## Ba4SiGeS4Se4 (Pm, no. 6), +1.5% strain along [010], no Poisson relaxation
AM05 results
calculated smallest direct gap: 2.184 eV

## NaBHfO4 (I-4)
TPSS results
remark: doubtful: it includes the strain energy of another functional's geometry
formation energy: -2.68 eV per atom

## SrCaPt2Ga (C2, no. 5)
MACE-MPA-0 (machine-learned potential) results
highest zone-centre vibration of the computed cell: 187.4 cm⁻¹
energy of mixing from Ca2Pt2Ga and Sr2Pt2Ga in the Immm structure: 10.94 meV/atom

## Rh3AsP (I2_12_12_1, no. 24)
r2SCAN meta-GGA results
density of states within about 0.4 eV of the Fermi level: 0.502 states/eV per atom
highest zone-centre vibration of the computed cell: 409.6 cm⁻¹

## RuNiZnGa (F-43m, no. 216)
HSE06 hybrid DFT results
formation energy: -0.34 eV per atom

## VPd2Zn (Fmmm)
optB86b-vdW results
magnetic moment: 0.00 μB per atom

## L12 TiIr3 (Pm-3m), -1% biaxial strain in the (001) plane
GGA-PBEsol results
volume: 14.0 Å³ per atom
experiment: unstrained TiIr3 (Pm-3m): volume 14.36 Å³/atom (diffraction)

## YLuCu2Te4 (P2/m, no. 10)
optPBE-vdW results
electron effective mass: 0.29 electron masses

## Li3Ta2BiO9 (P-3m1)
MACE-MPA-0 (machine-learned potential) results
formation energy: -2.20 eV per atom

## TiNb3 (P4/nmm)
vdW-DF3-opt2 results
density of states within about 0.2 eV of the Fermi level: 1.728 states/eV per atom

## SrCaCuGa (Amm2, no. 38)
DFT-LDA results
density of states within about 0.2 eV of the Fermi level: 0.780 states/eV per atom
mean Fermi velocity: 3.922 10⁵ m/s

## MgNi (P4/mmm, no. 123)
HSE06 hybrid DFT results
density of states within about 0.2 eV of the Fermi level: 0.216 states/eV per atom
mean Fermi velocity: 9.179 10⁵ m/s

## WRu3Al2 (P4/mmm, no. 123), (100) in-plane biaxial strain of -1%
r2SCAN meta-GGA results
volume: 13.7 Å³ per atom

## CsLiCdS2 (P3m1, no. 156)
r2SCAN meta-GGA results
electron effective mass: 0.25 electron masses

## NaCO3 (R-3c, no. 167)
GGA-PBEsol results
density of states within about 0.2 eV of the Fermi level: 0.840 states/eV per atom

## Ru4Ni2Al3Ga3 (I4/mmm, no. 139)
PET-OMat-S (machine-learned potential) results
transverse speed of sound in a polycrystal: 3.189 km/s
elastic Debye temperature: 447.5 K

## TiAg2In (P4mm, no. 99)
r2SCAN meta-GGA results
density of states within about 0.2 eV of the Fermi level: 0.656 states/eV per atom
mean Fermi velocity: 3.846 10⁵ m/s
Drude plasma energy (mean over directions): 4.354 eV
Drude plasma energy (in the basal plane): 4.319 eV
Drude plasma energy (along c): 4.423 eV
resistivity times mean free path, ρλ (mean over directions): 12.79 10⁻¹⁶ Ω m²

## WNiCuAl (F-43m, no. 216)
r2SCAN meta-GGA results
volume: 13.0 Å³ per atom

## LaGaAl (C2/m)
GGA-PBEsol results
volume: 22.5 Å³ per atom

## ordered InSe0.75S0.25 (R3m, no. 160)
PET-MAD-S 1.6+D3(BJ) (machine-learned potential) results
lowest optical phonon at the zone centre (negative if imaginary): 19.58 cm⁻¹

## Ag2ZnSiS2Se2 (Fmm2), on the lattice of Ag2ZnGeS2Se2
PET-OMat-S (machine-learned potential) results
remark: without LO-TO splitting
highest zone-center phonon: 429 cm⁻¹

## ordered InP0.2As0.8 (I-4m2, no. 119), (001) in-plane biaxial strain of +1.2%
GFN1-xTB (tight binding) results
remark: without LO-TO splitting
highest zone-center phonon: 327 cm⁻¹

## NaLaTe2 (R-3m)
r2SCAN+D3(BJ) results
formation energy: -1.67 eV per atom

## Cu2CdZrS2Se2 (Fmm2)
GGA-PBEsol results
electron effective mass: 0.73 electron masses